DFT results

When rhombohedral PtTe [R-3m] is calculated with r2SCAN+D4, the mean atomic volume is 23 Å3/atom. In the lab, it shows a volume of 22.65 Å³/atom (diffraction).
When Co5Al3 [Cmmm] is calculated with DFT (PBEsol), the max. atomic moment is 1.63 μB, the magnetization is 0.51 T, the absolute DOS spin polarization at E_F is 47 % and the energy of the lowest non-ferromagnetic order relative to the ferromagnetic state is 12 meV per magnetic atom.
When Sm2Cd7 [P-3m1] is calculated with DFT (r2SCAN) (remark: 4f moments left out), the net spin moment is 0.0 μB per atom.
When Cs2SnO12H6 [P-3] is calculated with DD-r2SCANH with spin-orbit coupling, the energy by which the lowest direct gap exceeds the band gap with the DD-r2SCANH functional is 0.02 eV.
We ran RPA on RPBE's orbitals, for r2SCAN+rVV10's lowest face on cubic NbO (niobium monoxide) [Pm-3m] and found that its surface formation energy calculated within the random-phase approximation (RPA) is 1.81 J/m^2.
When 2H-tungsten diselenide is calculated with r2SCAN+D4, the D_calc is 9.09 g/cm³ and the decomposition energy (negative if stable) is -617 meV/atom. In the lab, it shows a density of 9 g/cm³ (hexagonal).
We ran r2SCAN, against HSE06's band edges on an interstitial S atom in monoclinic Bi2Si2O7 [C2/m] and found that its acceptor level above the VBM is 2.28 eV and its ionisation energy of the defect's deepest level with respect to the closer band edge is 1.20 eV.
When an orthorhombic Sc2Pt3Si5(010) slab [Cmc21] is calculated with DFT (r2SCAN) (remark: on (010), C next to Sc, H to Sc and Si), the r²SCAN barrier height ΔE‡ for dissociating adsorbed CH4 is 1.41 eV, the r2SCAN activation energy for CH4 dissociation from the gas phase is 1.353 eV and the r2SCAN TS energy for CH4 dissociation relative to the gas-phase molecule and clean surface is 1.35 eV.
We ran DFT (r2SCAN) on Pd4GaGe [Pnma] and found that its heat of formation is -0.6 eV atom⁻¹.
When defect chalcopyrite zinc gallium selenide is calculated with DD-r2SCANH with spin-orbit coupling, the computed energy band gap is 2.8 eV. As measured, it has a band gap of 2.2 eV (defect chalcopyrite, 298 K, approximate).
When triclinic LaNi4Sb3O12 [P1] is calculated with r2SCAN+U+rVV10, the net spin moment is 0.0 μB per atom.
We ran r2SCAN+rVV10 on tetragonal Ag2InGaS4 [I-4] and found that its heat of formation is -0.6 eV atom⁻¹.
When chrysoberyl-type beryllium chromite is calculated with r2SCAN+rVV10, the D_calc is 4.69 g/cm³, the decomposition energy (negative if stable) is -5 meV/atom and the cohesive energy (E_coh) is 5.90 eV atom⁻¹. Measurements on it find a density of 4420 kg/m³.
We ran hybrid DFT (HSE06) on cristobalite-type boron arsenate [I-4] and found that its decomposition energy per O2 released is 2.71 eV per molecule and its first-step weight loss due to O2 release is 10.7 %.
We ran DFT (r2SCAN) on a tetragonal Tm3Mg2Al(001) slab [P4/mmm] and found that its E_surf is 1.1 J/m^2.
We ran DFT (r2SCAN) on rhombohedral HfTiN2 [R-3m] and found that its D_calc is 9.96 g/cm³, its decomposition energy (negative if stable) is 40 meV/atom, its cohesive energy (E_coh) is 7.07 eV atom⁻¹ and its density of states at the Fermi energy is 0.39 per eV per atom.
When an orthorhombic SrCu2SiSe4(010) slab [I222] is calculated with DFT (r2SCAN), the ionization energy is 5.0 eV.
We ran DFT (r2SCAN) on the (001) facet of orthorhombic CaIn2O4 (calcium indate) [Pnma] and found that its E_surf is 1.2 J/m^2.
We ran r2SCAN+rVV10 on tetragonal BaS3 (barium trisulfide) [P-421m] and found that its net spin moment is 0.0 μB per atom.
When monoclinic Mn2Fe3Ga3 [Cm] is calculated with DFT (r2SCAN), the net spin moment is 0.0 μB per atom.
We ran DFT (r2SCAN) on tetragonal ZrCu6Si2 [P4/mmm] and found that its E_surf for the lowest-energy termination of the most easily formed face is 1.49 J/m^2 and its work function of the most stable termination of the lowest-energy surface is 4.66 eV.
We ran DFT (r2SCAN) on cubic HfRuBi [F-43m] and found that its mean atomic volume is 22 Å3/atom.
We ran r2SCAN+rVV10 on tetragonal Nd5InTe4 [I4/m] and found that its mean atomic volume is 32 Å3/atom.
We ran r2SCAN+rVV10 on Ag2GeTe3 [Imm2] and found that its net spin moment is 0.0 μB per atom.
When orthorhombic Sc2TeS2 [Immm] is calculated with r2SCAN+rVV10, the effective hole mass m_h* along the direction of smallest mass is 0.15 m₀, the maximum eigenvalue of the hole effective-mass tensor is 0.84 m₀, the magnitude of the exchange splitting of the valence band edge is 0.00 eV and the VB1–VB2 splitting at the VBM is 0.50 eV.
We ran r2SCAN+rVV10 on tetragonal LiCuTe [P4/nmm] and found that its modulus of rigidity is 18 GPa and its modulus of elasticity in tension is 47 GPa.
When rhombohedral AcGaN [R-3m] is calculated with DFT (r2SCAN), the modulus of rigidity is 43 GPa and the modulus of elasticity in tension is 111 GPa.
When the (60-1) surface of Fe8Ni [C2/m] is calculated with DFT (r2SCAN), the E_surf is 2.5 J/m^2.
We ran DFT (r2SCAN) on rhombohedral TlNi3Se3 [R-3] and found that its heat of formation is -0.3 eV atom⁻¹.
When monoclinic Gd2WO6 is calculated with DFT (r2SCAN), the modulus of rigidity is 54 GPa and the modulus of elasticity in tension is 143 GPa.
We ran DFT (r2SCAN) on cubic CuTe2 (copper ditelluride) [Pa-3] and found that its mean atomic volume is 24 Å3/atom.
We ran DFT (r2SCAN) on an orthorhombic Cu9Al27As17PSe18(100) slab [Pmm2] and found that its ionization energy is 4.8 eV.